rhombohedral NbTe$_{2}$ (niobium ditelluride) (R3m, no. 160) (lattice fixed to that of MoTe$_{2}$) was studied in rVV10, where its lowest zone-center optical phonon frequency (negative if imaginary) equals 93.71 1/cm.
Within PBE+D3(BJ), stishovite (silicon dioxide) is found to have an atomic volume of 7.9 Å³ per atom. Experiment gives it a volume of 7.77 Å³/atom (300 K, diffraction).
Within AM05, monoclinic Ta$_{2}$PSbS$_{2}$ (Cm, no. 8) (sheared by +2.25% between the [010] and [100] axes) is found to have a near-Fermi-level density of states (DOS, window half-width ≈ 0.2 eV) of 0.365 states/eV per atom, a ΔE vs. the undeformed cell of 1.798 meV per atom and a shear stress of 1.387 GPa.
CuPt-ordered In$_{0.5}$Ga$_{0.5}$P (-3.6% biaxial strain parallel to (10$\bar{1}$0)) was studied in PBE, where its atomic volume equals 22.5 Å³ per atom.
Within MACE-MPA-0 (machine-learned potential), tetragonal InAgZr$_{2}$O$_{6}$ (I$\bar{4}$2m, no. 121) is found to have a formation energy from the elements of -2.37 eV per atom.
Within MACE-MPA-0 (machine-learned potential), GeSi4C (P3m1) is found to have an atomic volume of 17.4 Å³ per atom.
Within PBE, hexagonal PrZn$_{5}$ (P6/mmm, no. 191) is found to have a spin polarization around the Fermi energy of 66.65 % and a maximum spin magnetic moment on a single atom of 2.070 μB.
Within PBE, trigonal ScGa$_{3}$O$_{6}$ (P$\bar{3}$m1, no. 164) is found to have a ρ$_{calc}$ of 5.268 g/cm^3, an average nearest-neighbor distance ⟨d$_{NN}$⟩ of 1.983 angstrom, a length of lattice vector a of 3.256 angstrom, a cell parameter along the c axis of 12.02 angstrom and an avg. 1NN shell distance (Ga site) of 1.999 angstrom.
hexagonal IrPd$_{3}$ (P$\bar{6}$m2, no. 187) was studied in LDA, where its ρ$_{calc}$ equals 15.11 g/cm^3, its average nearest-neighbor distance ⟨d$_{NN}$⟩ equals 2.694 angstrom, its length of lattice vector a equals 2.702 angstrom, its cell parameter along the c axis equals 17.77 angstrom and its average nearest-neighbor distance at the 12-coordinate Pd site equals 2.712 angstrom.
Within HSE06@PBE, cubic Mg$_{4}$PbSiO$_{8}$ (F$\bar{4}$3m, no. 216) (+2% biaxial strain parallel to (111)) is found to have a calculated band gap of 3.18 eV.
Within PBE, trigonal ordered Sc$_{0.5}$Al$_{0.5}$N (P3m1, no. 156) (lattice fixed to that of InAlN$_{2}$) is found to have a hole effective mass (harmonic mean over directions) of 2.894 m_0.
Within AM05, CoNi3O4 (Cmmm) is found to have a near-Fermi-level density of states (DOS, window half-width ≈ 0.2 eV) of 1.418 states/eV per atom, a spin polarization around the Fermi energy of -50.16 % and a maximum spin magnetic moment on a single atom of 2.459 μB.